Calculated properties

ReO3-type ScF3
functional: PBE0
G_iso: 43.8 GPa
polycrystalline Young's modulus E: 114 GPa
isotropic Poisson's ratio: 0.305
elastic tensor component C11: 254 GPa
elastic tensor component C12: 19.6 GPa
elastic tensor component C13: 19.6 GPa

L12 AuCu3
functional: revPBE+D3
K0: 178 GPa
experiment: bulk modulus = 152 GPa

delafossite AgInO2 in R-3m
functional: LAK
length of lattice vector a: 3.332 Å
lattice constant c: 19.183 Å
experiment: a = 3.277, c = 18.878 Å (diffraction)

L12 ScAl3 in Pm-3m
functional: HSEsol
cell volume per atom: 17 Å³/atom

BiBa6B3S12 in P21/c, #14, r2SCAN+rVV10 optimized structure
functional: HISS
computed Eg: 3.8 eV

monoclinic NbSmO4
functional: r2SCAN+D3
cell volume per atom: 13 Å³/atom

Pb3Y5 in P63/mcm, #193
functional: r2SCAN
length of lattice vector a: 9.038 Å
lattice constant c: 6.666 Å

B1 LaSe
functional: r2SCAN+D4
formation energy per atom: -2.3 eV atom⁻¹
experiment: formation enthalpy = -398.5 kJ/mol (298 K)

defect chalcopyrite HgGa2S4 in I-4
functional: MS2
formation energy per atom: -0.6 eV atom⁻¹

2H-MoSe2, r2SCAN+rVV10 optimized structure
functional: an optimally tuned hybrid with spin-orbit coupling
computed Eg: 1.2 eV
experiment: band gap = 1.08 eV (2H, 300 K, photocurrent spectroscopy)

Na2ZnSn2S6 in Fdd2
functional: r2SCAN+D4
formation energy per atom: -0.9 eV atom⁻¹

Nb2AlC MAX phase in P63/mmc
functional: vdW-DF2
cell volume per atom: 15 Å³/atom

ZrCl3 in P63/mcm, #193
functional: r2SCANh
cell volume per atom: 28 Å³/atom
experiment: ZrCl3 (C2/m): volume = 40.84 Å³/atom (diffraction)

MnP-type PtGe in Pnma
functional: PBE+D3
cell volume per atom: 16 Å³/atom
experiment: volume = 16.14 Å³/atom (diffraction)

V2Ba2Te2O11 in P21/m, #11
functional: HSE06+D3
formation energy per atom: -2.2 eV atom⁻¹

TaTlS3 in Pnma, #62
functional: r2SCAN0
computed direct band gap: 2.03 eV
experiment: optical gap = 0.78 eV (at an unstated temperature)